First-principles data

Within DFT (r2SCAN), PbMg3SSe3 (Pmm2) is found to have a minimum optical phonon frequency ω_min at the Γ point (imaginary modes negative) of 32.62 1/cm, an average ε_∞ of 5.152 and a directionally averaged long-wavelength refractive index of 2.270.

CuSc2O (R3m) was studied in r2SCAN+rVV10, where its volume per atom equals 14.4 Å³ per atom.

Within rev-vdW-DF2, ordered ZrSe1.5Te0.5 (P3m1) is found to have an elastic modulus C33 of 39.71 GPa, an elastic modulus C44 of 11.81 GPa and a polycrystalline Poisson's ratio ν (Hill average) of 0.225.

Al4N3P (P-43m) was studied in DFT (r2SCAN) (remark: without LO-TO splitting), where its top zone-centre optical mode equals 604 1/cm.

CaTaGe (P4/nmm) was studied in MS1, where its volume per atom equals 22.0 Å³ per atom.

BaSiO3 (P212121) was studied in DFT (r2SCAN), where its static relative permittivity equals 12.2. In experiments on it, the static permittivity is 11.1 (polycrystal, 92.4% dense, Hakki-Coleman resonator).

Mg3Zn2O5 (R-3m) was studied in hybrid DFT (HSE06), where its calculated bandgap energy equals 4.73 eV.

Sr2RuH6 (Fm-3m) was studied in DFT (r2SCAN), where its volume per atom equals 12.2 Å³ per atom. In the lab, it shows a volume of 12.19 Å³/atom (diffraction).

Within hybrid DFT (HSE06), NaBrCl2 (P63/mmc) is found to have a calculated direct gap E_g,dir of 3.190 eV.

HfThCl8 (I-4m2) was studied in DFT (PBEsol), where its directional harmonic mean hole mass ⟨1/m_h*⟩⁻¹ equals 1.050 m0, its VRH shear modulus G equals 22.52 GPa, its isotropic Young's modulus in the Voigt–Reuss–Hill (VRH) scheme equals 57.38 GPa, its max. Γ phonon freq. (computed cell) equals 344.6 1/cm, its polycrystalline Poisson's ratio ν (Hill average) equals 0.274 and its polycrystalline P-wave velocity equals 3.912 km/s.

Within DFT (PBEsol), MgAg2SiTe4 (I-42m) (remark: doubtful) is found to have a static relative permittivity of 11.9.

In2Al4P5As (P3m1) was studied in DFT (r2SCAN), where its volume per atom equals 22.6 Å³ per atom.